DFT results

1. alpha-Si₃N₄: r2SCANh theoretical maximum gap around the Fermi energy 6.133 eV, theoretical gap between the highest occupied and lowest unoccupied levels 6.133 eV [observed: optical gap = 5.6 eV (powder, diffuse reflectance edge)]
2. rhombohedral Ni₃TeO₆ [#146], vanadium dopant on a tellurium site, 1 in 4: PBEsol length of lattice vector a 5.013 angstrom, unit cell dimension c 13.70 angstrom, mean distance between the dopant and its 6 nearest neighbours 1.931 angstrom, relative change in mean atomic volume -2.517 %
3. orthorhombic tridymite (SiO2) [C2221]: PBE theoretical min. direct gap 5.540 eV [observed: SiO2 (P42/mnm): optical gap = 8.75 eV (single crystal, 290 K, optical absorption threshold)]
4. (112̄0) trigonal HfWVC₃ surface [#156], 4.7 Å film: PBEsol (remark: doubtful: it includes the strain energy of another functional's geometry) E_surf 3.42 J/m^2
5. (010) monoclinic ordered BiSbSe₁.₅Te₁.₅ surface [#8], 8.4 Å film: PBE avg. NN distance rNN 2.727 angstrom, height difference between the highest and lowest nuclei in the film 8.981 angstrom, shortest nearest-neighbor distance 2.568 angstrom
6. Sr₂VO₄, (001)-cut slab, about 13 Å thick, with Pb for the outermost Sr: HSE06 magnetic moment 0.14 μB/atom
7. (100) orthorhombic BaBiO₂Cl surface [#63], 8.7 Å film: LDA E_surf 1.05 J/m^2
8. monoclinic ordered W₀.₅Mo₀.₅O₃ [#6], two-dimensional crystal, 1 layer: LAK theoretical min. direct gap 2.562 eV
9. rhombohedral BiSbSe₃ [#160]: MACE-MPA-0+D3(BJ) (machine-learned potential) elastic stiffness c44 18.86 GPa, Poisson's ratio (Voigt–Reuss–Hill average) 0.302
10. hexagonal Hf₂S [#194], Se_S, 1 in 8: MS2 (remark: doubtful: it includes the strain energy of another functional's geometry) substitutional energy 0.79 eV
11. (100) orthorhombic ScZr₃Si₄ surface [#44], 3.8 Å film: LDA DOS within ~0.2 eV of EF 1.022 states/eV per atom
12. orthorhombic CdZn₂O₃ [#36], V_Cd×, 24-atom cell, from the pure elements: r2SCAN+D4 (remark: doubtful: it includes the strain energy of another functional's geometry) defect formation energy 5.15 eV
13. (101̄0) rhombohedral RuNi surface [#166], 5.3 Å film: PBE avg. NN distance rNN 2.501 angstrom, height difference between the highest and lowest nuclei in the film 4.377 angstrom, shortest nearest-neighbor distance 2.431 angstrom
14. WMoTe4 [Pmn21], sheet, 3 layers: PBE workfunction 4.30 eV
15. (001) orthorhombic Ti₂CrN₃ surface [#71], 8.8 Å film: r²SCAN E_surf 2.81 J/m^2
16. (001) FeSi-type CrSi surface, 9.1 Å film: PBEsol (remark: doubtful) E_surf 2.54 J/m^2